Calculated properties

1. ZnS (P6₃mc, hexagonal): DFT-r2SCAN B/G 2.20, longitudinal wave speed c_L 5.53 km s⁻¹, shear wave velocity 2.94 km s⁻¹, mean acoustic wave velocity 3.29 km s⁻¹, T_D 363 K, theoretical minimum κ_L 0.87 W m-1 K-1; vs experiment: ZnS (F-43m): transverse speed of sound = 2.776 km/s (295 K, Voigt-Reuss-Hill average of measured elastic constants); ZnS (phase not stated): Debye temperature = 306 K (298 K, from elastic constants, from room-temperature elastic constants); ZnS (sphalerite, F-43m): longitudinal speed of sound = 5.36 km/s
2. C₄H₁₂CoN₂O₆S₂ (P2₁/c, monoclinic): r²SCAN+rVV10 B/G 1.71, longitudinal wave speed c_L 4.36 km s⁻¹, shear wave velocity 2.50 km s⁻¹, mean acoustic wave velocity 2.78 km s⁻¹, T_D 401 K, theoretical minimum κ_L 1.2 W m-1 K-1
3. La₃RhPt₂Sn₃ (P-62m, hexagonal): DFT-r2SCAN (remark: metallic, and in good metals electrons carry most of the heat) B/G 2.13, longitudinal wave speed c_L 4.08 km s⁻¹, shear wave velocity 2.19 km s⁻¹, mean acoustic wave velocity 2.45 km s⁻¹, T_D 254 K, theoretical minimum κ_L 0.57 W m-1 K-1
4. AlTa₆C₃S₆ (C2/m, monoclinic): DFT-r2SCAN (remark: metallic, and in good metals electrons carry most of the heat) B/G 1.61, longitudinal wave speed c_L 5.13 km s⁻¹, shear wave velocity 2.99 km s⁻¹, mean acoustic wave velocity 3.32 km s⁻¹, T_D 399 K, theoretical minimum κ_L 1.0 W m-1 K-1
5. Cr₃O₄ (I4₁/amd, tetragonal): r²SCAN+U B/G 2.36, longitudinal wave speed c_L 7.30 km s⁻¹, shear wave velocity 3.80 km s⁻¹, mean acoustic wave velocity 4.25 km s⁻¹, T_D 580 K, theoretical minimum κ_L 1.7 W m-1 K-1
6. Nb₂MoGa₂ (P4/mbm, tetragonal): DFT-r2SCAN (remark: metallic, and in good metals electrons carry most of the heat) B/G 2.05, longitudinal wave speed c_L 6.04 km s⁻¹, shear wave velocity 3.29 km s⁻¹, mean acoustic wave velocity 3.67 km s⁻¹, T_D 432 K, theoretical minimum κ_L 1.1 W m-1 K-1
7. BaSrCa₂Ni (P4/mmm, tetragonal): DFT-r2SCAN (remark: metallic, and in good metals electrons carry most of the heat) B/G 1.81, longitudinal wave speed c_L 3.43 km s⁻¹, shear wave velocity 1.93 km s⁻¹, mean acoustic wave velocity 2.15 km s⁻¹, T_D 187 K, theoretical minimum κ_L 0.35 W m-1 K-1
8. ZrTiCu₂Ge₄ (P4mm, tetragonal): DFT-r2SCAN (remark: metallic, and in good metals electrons carry most of the heat) B/G 1.64, longitudinal wave speed c_L 5.57 km s⁻¹, shear wave velocity 3.23 km s⁻¹, mean acoustic wave velocity 3.59 km s⁻¹, T_D 427 K, theoretical minimum κ_L 1.1 W m-1 K-1
9. Pb2NbO2(SeO3)2Cl (P21): DFT-r2SCAN B/G 1.51, longitudinal wave speed c_L 3.43 km s⁻¹, shear wave velocity 2.04 km s⁻¹, mean acoustic wave velocity 2.25 km s⁻¹, T_D 262 K, theoretical minimum κ_L 0.64 W m-1 K-1
10. CaPdGe (Imm2, orthorhombic): DFT-r2SCAN (remark: metallic, and in good metals electrons carry most of the heat) B/G 2.19, longitudinal wave speed c_L 4.68 km s⁻¹, shear wave velocity 2.49 km s⁻¹, mean acoustic wave velocity 2.79 km s⁻¹, T_D 306 K, theoretical minimum κ_L 0.73 W m-1 K-1
11. LaMgGeF (P4/nmm, tetragonal): DFT-r2SCAN B/G 1.54, longitudinal wave speed c_L 5.17 km s⁻¹, shear wave velocity 3.05 km s⁻¹, mean acoustic wave velocity 3.38 km s⁻¹, T_D 370 K, theoretical minimum κ_L 0.85 W m-1 K-1
12. LaPS₄ (P2₁/m, monoclinic): r²SCAN+rVV10 B/G 2.19, longitudinal wave speed c_L 3.39 km s⁻¹, shear wave velocity 1.80 km s⁻¹, mean acoustic wave velocity 2.02 km s⁻¹, T_D 205 K, theoretical minimum κ_L 0.45 W m-1 K-1
13. Ba3Fe2O6 (I4/mmm): r²SCAN+U B/G 2.14, longitudinal wave speed c_L 5.34 km s⁻¹, shear wave velocity 2.86 km s⁻¹, mean acoustic wave velocity 3.20 km s⁻¹, T_D 381 K, theoretical minimum κ_L 0.98 W m-1 K-1
14. Ca₂GeO₄ (Fddd, orthorhombic): DFT-r2SCAN B/G 2.26, longitudinal wave speed c_L 6.60 km s⁻¹, shear wave velocity 3.49 km s⁻¹, mean acoustic wave velocity 3.90 km s⁻¹, T_D 482 K, theoretical minimum κ_L 1.3 W m-1 K-1
15. ErMgAg (P-62m, hexagonal): DFT-r2SCAN (remark: metallic, and in good metals electrons carry most of the heat) B/G 3.28, longitudinal wave speed c_L 3.53 km s⁻¹, shear wave velocity 1.64 km s⁻¹, mean acoustic wave velocity 1.85 km s⁻¹, T_D 194 K, theoretical minimum κ_L 0.47 W m-1 K-1
16. Cs₂TiF₆ (Fm-3m, cubic): DFT-r2SCAN B/G 2.73, longitudinal wave speed c_L 2.59 km s⁻¹, shear wave velocity 1.29 km s⁻¹, mean acoustic wave velocity 1.44 km s⁻¹, T_D 157 K, theoretical minimum κ_L 0.38 W m-1 K-1
17. La₃FeO₇ (Cmcm, orthorhombic): r²SCAN+U B/G 2.17, longitudinal wave speed c_L 5.44 km s⁻¹, shear wave velocity 2.91 km s⁻¹, mean acoustic wave velocity 3.25 km s⁻¹, T_D 401 K, theoretical minimum κ_L 1.1 W m-1 K-1
18. Mn₂Ni₉Ge (P4/mmm, tetragonal): DFT-r2SCAN (remark: metallic, and in good metals electrons carry most of the heat) B/G 2.02, longitudinal wave speed c_L 6.02 km s⁻¹, shear wave velocity 3.29 km s⁻¹, mean acoustic wave velocity 3.67 km s⁻¹, T_D 489 K, theoretical minimum κ_L 1.4 W m-1 K-1
19. LaNiZn2Ga (Imm2): DFT-r2SCAN (remark: metallic, and in good metals electrons carry most of the heat) B/G 5.07, longitudinal wave speed c_L 3.90 km s⁻¹, shear wave velocity 1.54 km s⁻¹, mean acoustic wave velocity 1.75 km s⁻¹, T_D 197 K, theoretical minimum κ_L 0.56 W m-1 K-1
20. La2YAg (I4/mmm): DFT-r2SCAN (remark: metallic, and in good metals electrons carry most of the heat) B/G 1.79, longitudinal wave speed c_L 3.19 km s⁻¹, shear wave velocity 1.80 km s⁻¹, mean acoustic wave velocity 2.01 km s⁻¹, T_D 190 K, theoretical minimum κ_L 0.38 W m-1 K-1
21. TiMo2Sn (Ama2): DFT-r2SCAN (remark: metallic, and in good metals electrons carry most of the heat) B/G 2.15, longitudinal wave speed c_L 5.94 km s⁻¹, shear wave velocity 3.18 km s⁻¹, mean acoustic wave velocity 3.56 km s⁻¹, T_D 414 K, theoretical minimum κ_L 1.0 W m-1 K-1
22. Cu₄GaSn (Cmcm, orthorhombic): DFT-r2SCAN (remark: metallic, and in good metals electrons carry most of the heat) B/G 2.60, longitudinal wave speed c_L 4.63 km s⁻¹, shear wave velocity 2.33 km s⁻¹, mean acoustic wave velocity 2.61 km s⁻¹, T_D 321 K, theoretical minimum κ_L 0.88 W m-1 K-1
23. SrSnO₃ (P4/mbm, tetragonal): DFT-r2SCAN B/G 1.72, longitudinal wave speed c_L 6.73 km s⁻¹, shear wave velocity 3.85 km s⁻¹, mean acoustic wave velocity 4.28 km s⁻¹, T_D 538 K, theoretical minimum κ_L 1.4 W m-1 K-1
24. SrCuGa (P2₁3, cubic): DFT-r2SCAN (remark: metallic, and in good metals electrons carry most of the heat) B/G 2.92, longitudinal wave speed c_L 3.81 km s⁻¹, shear wave velocity 1.85 km s⁻¹, mean acoustic wave velocity 2.08 km s⁻¹, T_D 216 K, theoretical minimum κ_L 0.51 W m-1 K-1